Computed values

formula & space group & case & measured & functional & remark & electron affinity [eV] \\
\hline
rhombohedral CsCrSe$_{2}$ & R$\bar{3}$m & (11$\bar{2}$0) surface, film thickness 9.6 Å & - & r2SCAN meta-GGA & - & 2.79 \\
monoclinic TlAuI$_{6}$ & C2/m & (110) surface, film thickness 12.9 Å & - & DFT (PBEsol) & - & 5.15 \\
orthorhombic In$_{3}$NP$_{2}$ & Imm2 & (010) surface, film thickness 11.9 Å & - & r²SCAN+D3(BJ)-ATM & - & 5.08 \\
rhombohedral ThOHCl & R$\bar{3}$m & freestanding sheet, thickness 1 layer & - & HSE06+D3(BJ) & - & 3.25 \\
triclinic As$_{2}$OS$_{2}$ & P1 & freestanding sheet, thickness 1 layer & - & PBEsol+D3(BJ) & - & 3.79 \\
orthorhombic Ca$_{3}$VN$_{3}$ & Cmcm & (001) surface, film thickness 7.5 Å & - & r2SCAN meta-GGA & - & 2.82 \\
monoclinic Mo$_{2}$STe$_{3}$ & C2/m & freestanding sheet, thickness of 4 layers & - & HLE17 & - & 4.90 \\
CaMgP$_{2}$Se$_{6}$ & - & neutral Mg-on-P antisite defect ($\mathrm{Mg_{P}}$) in a sheet, 30-atom simulation cell & - & HSE06 hybrid DFT & doubtful & 5.88 \\
monoclinic In$_{2}$Ga$_{2}$AlN$_{5}$ & C2 & (100) surface, film thickness 7.4 Å & - & HSE06 hybrid DFT & - & 3.32 \\
NiGaO$_{3}$ & - & (001)-oriented slab, ~9 Å slab cut parallel to {0001} of the hexagonal parent structure, with Sc occupying the outermost Ga sites & - & r2SCAN meta-GGA & - & 5.70 \\
K2MoO2S2 & C2/c & (001) surface, 4.1 Å film & - & r2SCAN meta-GGA & - & 3.03 \\
monoclinic K$_{2}$SnBr$_{4}$ & C2/m & (110) surface, film thickness 8.1 Å & - & mBEEF & - & 2.85 \\
tetragonal BiOBr & P4/nmm & freestanding sheet, thickness 1 layer & - & mTASK & - & 3.83 \\
rhombohedral Cu$_{2}$SnCl$_{6}$ & R3 & freestanding sheet, thickness 1 layer & - & DFT-LDA & - & 5.31 \\
monoclinic Na$_{2}$ZnPH & P2$_{1}$/m & (100) surface, film thickness 12.0 Å & - & vdW-DF3-opt1 & - & 1.59 \\
rhombohedral GeS & R3m & (11$\bar{2}$0) surface, film thickness 5.6 Å & GeS (Pnma): electron affinity 4.11 eV (photoemission ionisation energy minus band gap) & HSE06@PBE & - & 3.86 \\
tetragonal ZrPbO$_{4}$ & I4$_{1}$md & (110) surface, film thickness 9.8 Å & - & DFT-LDA & - & 6.60 \\
rhombohedral SrPtO$_{3}$ & R$\bar{3}$ & (11$\bar{2}$0) surface, film thickness 11.1 Å & - & SCAN+rVV10 & - & 3.81 \\
Cd5SSeTe3 & Cm & (010) surface, 6.7 Å film & - & DFT (PBEsol) & - & 3.91 \\
monoclinic NbMoS$_{3}$Se & Cm & freestanding sheet, thickness 1 layer & - & rVV10 & - & 5.83 \\
LaAuS2 & C2/m & (010) surface, 6.9 Å film & - & r²SCAN+D3(BJ) & - & 3.33 \\
monoclinic double perovskite Sr$_{2}$ScNbO$_{6}$ & - & (010) surface, film thickness 8.5 Å & - & DFT (PBEsol) & - & 3.08 \\
trigonal Tl$_{2}$ZrF$_{6}$ & P$\bar{3}$m1 & (10$\bar{1}$0) surface, film thickness 5.3 Å & - & DFT (PBEsol) & - & 2.04 \\
tetragonal Cs$_{2}$SbOF$_{5}$ & I4mm & (100) surface, film thickness 6.3 Å & - & DFT (PBEsol) & - & 2.72 \\
monoclinic Mg$_{2}$CdHgSe$_{4}$ & Cm & (010) surface, film thickness 6.4 Å & - & DFT-LDA & - & 4.31 \\
trigonal Rb$_{2}$KRhCl$_{6}$ & P$\bar{3}$m1 & (10$\bar{1}$0) surface, film thickness 12.1 Å & - & mTASK & - & 2.65 \\
monoclinic AgCuO$_{2}$ & P2$_{1}$/c & (010) surface, film thickness 6.5 Å & - & rev-vdW-DF2 & - & 5.33 \\
triclinic Pb$_{2}$CdS$_{2}$Se & P1 & (010) surface, film thickness 8.4 Å & - & r²SCAN+rVV10 & - & 3.53 \\
monoclinic TlHClBr & Cm & (010) surface, film thickness 10.0 Å & - & r2SCAN meta-GGA & - & 2.30 \\
Cs2TiF6 & Fm-3m & (110) surface, 9.5 Å film & - & HISS+SOC & - & 2.53 \\
orthorhombic HgZnS$_{2}$ & Pna2$_{1}$ & (010) surface, film thickness 11.9 Å & - & r2SCAN meta-GGA & - & 4.37 \\
monoclinic PbMnBr$_{4}$ & P2/m & freestanding sheet, thickness 1 layer & - & HSE06+D3 & - & 3.35 \\